Calculated properties

## In2SeS [P-6m2], +0.8% biaxial strain in the (0001) plane
PBE+D3(BJ) results
volume per atom: 27.9 Å^3/atom

## orthorhombic magnesium silicon nitride
PBE+D3(BJ) results
volume per atom: 10.7 Å^3/atom

## Ta2Nb3C5 [Immm], -0.75% uniaxial strain along [100]
PET-OMAD-S (machine-learned potential) results
volume per atom: 11.0 Å^3/atom

## GeHf2C2Sn [#44]
PET-MAD-S 1.6 (machine-learned potential) results
volume per atom: 19.1 Å^3/atom

## Sn6Si5C [#156]
PET-MAD-S 1.6 (machine-learned potential) results
volume per atom: 25.5 Å^3/atom

## rhombohedral germanium selenide, (0001) biaxial strain, ε = +2%
GGA-PBE results
volume per atom: 24.1 Å^3/atom
experiment: unstrained GeSe (Pnma): volume 22.91 Å³/atom (diffraction)

## CsCl-type NiMn
GGA-PBEsol results
volume per atom: 11.8 Å^3/atom
experiment: volume 13.23 Å³/atom (diffraction)

## LiBeAs [#194]
revPBE results
volume per atom: 16.2 Å^3/atom
experiment: LiBeAs (P4/nmm): volume 14.57 Å³/atom (diffraction)